DFT results

| compound | space group | case | experiment | method | remark | result |
|---|---|---|---|---|---|---|
| InAl4NP4 | R3m | - | - | PET-OMat-S (machine-learned potential) | without LO-TO splitting | highest Γ-point phonon frequency 679 1/cm |
| Na2Mn3Cl8 | R-3m | 120-degree spin ordering | - | DFT-PBEsol | - | average nearest-neighbour interatomic distance 2.551 angstrom |
| YBiO2Se | Cmcm | -1.2% (100) biaxial strain | - | M06-SX | - | calculated smallest direct gap 3.191 eV |
| Ti2VNi3 | R-3m | +2% uniaxial strain along [1-100] | - | MEAM (force field) | - | average volume per atom 14.0 Å³/atom |
| NaYSn2O6 | P4/mmm | - | - | r2SCAN+rVV10 | - | harmonic mean of the directional hole effective masses 1.625 m₀ |
| TiAu2 | I4/mmm | sheared by +1.2% between the [100] and [001] axes | - | DFT-r2SCAN | - | density of electronic states g(E) within roughly 0.2 eV on either side of the Fermi level 0.454 states/eV per atom; mean magnitude of the group velocity on the Fermi surface 3.376 10⁵ m/s; spin polarization around the Fermi energy 44.78 %; max. atomic spin moment m_s 0.409 μB; strain energy per atom 0.588 meV/atom; τ 0.884 GPa |
| LaAgO2 | P63/mmc | - | - | DFT-PBEsol | - | crystallographic density D_x 6.122 g cm⁻³; average nearest-neighbour interatomic distance 2.115 angstrom; a 3.795 angstrom; cell parameter along the c axis 12.12 angstrom; mean distance between the lanthanum site and the 6 closest atoms 2.416 angstrom |
| Ni5GaP | P4/mmm | - | - | v2-sregTM | - | density of electronic states g(E) within roughly 0.2 eV on either side of the Fermi level 0.180 states/eV per atom |
| orthorhombic CsPbBr3 | Pnma | -0.5% (010) biaxial strain | unstrained CsPbBr3 (Pnma): volume = 39.66 Å³/atom (293 K, diffraction) | DFT-r2SCAN | - | average volume per atom 38.2 Å³/atom |
| CoCu7 | P-6m2 | - | - | PBEsol+DMFT | - | largest paramagnetic-state d-shell local moment at long times 1.134 μB; instantaneous d-shell moment (maximum over sites) 1.652 μB; quasiparticle mass renormalization 2.325 |
| LiNbO3-type ZnSnO3 | R3c | +1.5% biaxial strain in the (11-20) plane | - | GLLB-SC | - | m_e* 0.24 m₀ |
| K2CdGeTe4 | I-42m | - | - | DFT-r2SCAN | - | calculated smallest direct gap 0.932 eV |